First-principles data

VCdBr4 in C2/m
functional: LDA
max. atomic spin moment ms: 2.574 Bohr magnetons
directionally averaged hole effective mass (harmonic mean): 1.680 mₑ

ZrVS4 in P2/m
functional: HISS
max. atomic spin moment ms: 1.117 Bohr magnetons

AlFeB2O6 in R-3
functional: LDA
remark: not the ground state
max. atomic spin moment ms: 4.200 Bohr magnetons

wolframite NiWO4
functional: r2SCAN+rVV10
remark: not the ground state
max. atomic spin moment ms: 1.692 Bohr magnetons
expt.: ordered moment 2.25 μB (single crystal, for Ni, single-crystal neutron diffraction)

KSc2FeO6 in R-3, fixed KLa2FeO6 cell
functional: PBEsol+SOC
max. atomic spin moment ms: 2.288 Bohr magnetons
largest orbital moment magnitude on any atom: 0.002 Bohr magnetons

NiRe2O8 in P-3m1, +1% biaxial strain in the (0001) plane
functional: PBEsol
max. atomic spin moment ms: 1.616 Bohr magnetons

Li2MnSnSe4 in I-4, +3% biaxial strain in the (001) plane, other dimensions held
functional: PBEsol+U+SOC
max. atomic spin moment ms: 4.583 Bohr magnetons
largest orbital moment magnitude on any atom: 0.006 Bohr magnetons

NaLaVO4 in P4/nmm, uniaxial strain ∥ [001]: -2.25%
functional: r2SCAN
remark: not the ground state
max. atomic spin moment ms: 0.766 Bohr magnetons
strain energy Es: 1.825 meV per atom
uniaxial normal stress (compression negative): -2.054 GPa

KRhF6 in R-3
functional: HSE06
max. atomic spin moment ms: 1.193 Bohr magnetons

Li2ReBr2Cl4 in P-1
functional: HSE06
remark: not the ground state
max. atomic spin moment ms: 2.148 Bohr magnetons

NiWF6 in R-3
functional: PBEsol
max. atomic spin moment ms: 1.365 Bohr magnetons

Li2OsCl6 in R-3
functional: r2SCAN+D3(BJ)+SOC
max. atomic spin moment ms: 1.409 Bohr magnetons
largest orbital moment magnitude on any atom: 0.462 Bohr magnetons

RbIrF6 in R-3m, fixed KIrF6 cell
functional: PBEsol
max. atomic spin moment ms: 0.987 Bohr magnetons

NiRhF6 in R-3, under biaxial strain of -2.4% in the (0001) plane
functional: r2SCAN
max. atomic spin moment ms: 1.808 Bohr magnetons
strain energy Es: 2.693 meV per atom
average in-plane normal stress (+ tensile, − compressive): -1.615 GPa

Ca4CdCuO6 in C2/m
functional: HSE03
max. atomic spin moment ms: 0.616 Bohr magnetons

RbNiSbF6 in P3
functional: r2SCAN
max. atomic spin moment ms: 1.737 Bohr magnetons

TlCoCl3 in P63/mmc, -2.4% biaxial strain in the (10-10) plane, other dimensions held
functional: r2SCAN
max. atomic spin moment ms: 2.595 Bohr magnetons

KLu2FeO6 in R-3
functional: TPSSh
max. atomic spin moment ms: 2.535 Bohr magnetons

Ni2GeO4 in Fd-3m, -2% biaxial strain in the (001) plane
functional: PBEsol0
max. atomic spin moment ms: 1.718 Bohr magnetons
strain energy Es: 8.805 meV per atom
average in-plane normal stress (+ tensile, − compressive): -7.504 GPa
expt.: unstrained Ni2GeO4 (spinel, Fd-3m): ordered moment 2.2 μB (for Ni, neutron diffraction)

Ca2FeO3 in Immm, fixed Sr2FeO3 cell
functional: PBEsol
remark: doubtful
max. atomic spin moment ms: 2.386 Bohr magnetons

CsOsF6 in R-3, uniaxial strain ∥ [1-100]: +1.5%
functional: PBEsol
max. atomic spin moment ms: 1.588 Bohr magnetons

Ba4FeCuO6 in C2/m
functional: r2SCAN
max. atomic spin moment ms: 2.574 Bohr magnetons

MnTe in P42/mnm
functional: HSE06
remark: not the ground state
max. atomic spin moment ms: 4.709 Bohr magnetons
expt.: MnTe (NiAs type, P63/mmc): ordered moment 5 μB (for Mn)

SrCuO6I in P312, uniaxial strain ∥ [1-100]: +1.5%
functional: HISS
max. atomic spin moment ms: 1.150 Bohr magnetons
strain energy Es: 1.588 meV per atom
uniaxial normal stress (compression negative): 2.537 GPa

orthorhombic CuGeO3, under biaxial strain of +0.5% in the (001) plane
functional: r2SCAN+D3(BJ)
remark: not the ground state
max. atomic spin moment ms: 0.713 Bohr magnetons
strain energy Es: 0.337 meV per atom
average in-plane normal stress (+ tensile, − compressive): 0.917 GPa

GdScO2 in R-3m, P = 8 GPa
functional: LDA+U+SOC
max. atomic spin moment ms: 6.810 Bohr magnetons
largest orbital moment magnitude on any atom: 0.014 Bohr magnetons

FrOsF6 in R-3m, +2% biaxial strain in the (10-10) plane
functional: r2SCAN+D3(BJ)-ATM
max. atomic spin moment ms: 1.675 Bohr magnetons
strain energy Es: 1.457 meV per atom
average in-plane normal stress (+ tensile, − compressive): 0.574 GPa

OsAgO4 in I-4
functional: HSE06
max. atomic spin moment ms: 0.540 Bohr magnetons

LaNiSb in F-43m, on the lattice of LuNiSb
functional: r2SCAN
max. atomic spin moment ms: 0.000 Bohr magnetons

CaMoAsO6 in P312
functional: MGGAC
max. atomic spin moment ms: 0.821 Bohr magnetons

CoSnF6 in R-3
functional: PBEsol+SOC
max. atomic spin moment ms: 2.682 Bohr magnetons
largest orbital moment magnitude on any atom: 0.170 Bohr magnetons

SrCu2F6 in P-31m
functional: r2SCAN0
max. atomic spin moment ms: 0.849 Bohr magnetons